Calculated properties

PBEsol+U predicts that TiSc₂CaO₆ (space group R-3) has a calculated minimum vertical band gap of 3.890 eV.

BEEF-vdW predicts that AlAg₄ (space group Immm) has a formation energy of 0.00 eV/atom.

hybrid DFT (HSE06) predicts that Hf4InPtN2 (space group P-6m2) has a calculated E_g of 0.00 eV.

PBEsol+D3(BJ) gives CuAlTe2 (space group Pm) (at 2 GPa) a calculated minimum vertical band gap of 0.598 eV. In experiments on CuAlTe2 (I-42d) at ambient pressure, the band gap is 2.18 eV (single crystal, 80 K, absorption edge from transmission and reflection).

hybrid DFT (HSE06) gives NiPtCo₂Fe₂ (space group P4/mmm) a net magnetization of 1.95 μB/atom.

DFT (PBEsol) gives Zn₂AgLa (space group F-43m) (same cell size and shape as ScAgZn₂) a calculated E_g of 0.00 eV.

DFT (PBEsol) predicts that SnPbGe2 (space group P3m1) (remark: without LO-TO splitting) has a highest optical phonon frequency at Γ of 216 cm⁻¹.

rVV10+U predicts that AlCu₂BSe₄ (space group I-4) has an atomic volume of 20.2 Å³ per atom.